[DD-RSH-CAM+SOC] Cd2SnGeP4 [I-4, #82], biaxially strained by +3.6% in the (100) plane: calculated minimum vertical band gap = 0.953 eV
[HISS] GaSnSe3 [P-31m, #162], biaxially strained by +0.75% in the (0001) plane: calculated minimum vertical band gap = 1.255 eV
[GW (G0W0@HSE06)] magnesium oxide, +2% [001] uniaxial strain, lateral dimensions fixed: calculated minimum vertical band gap = 7.910 eV [expt.: unstrained MgO (rock salt, Fm-3m): band gap = 7.7 eV]
[hybrid DFT (HSE06)] Al3As2Sb [I-4m2, #119]: calculated minimum vertical band gap = 1.881 eV
[hybrid DFT (HSE06)] n = 3 Ruddlesden–Popper Sr4Ti3O10, biaxially strained by -1% in the (001) plane: calculated minimum vertical band gap = 3.716 eV
[AM05] CuAlBr4 [I-4]: calculated minimum vertical band gap = 2.475 eV [expt.: CuAlBr4 (P-42c): optical gap = 4.39 eV (powder, diffuse reflectance onset)]
[hybrid DFT (HSE06)] Sn3Ge3Se2Te4 [Cm], at 1.5 GPa: calculated minimum vertical band gap = 0.504 eV
[hybrid DFT (HSE06)] LiScPb2O6 [R3]: calculated minimum vertical band gap = 2.281 eV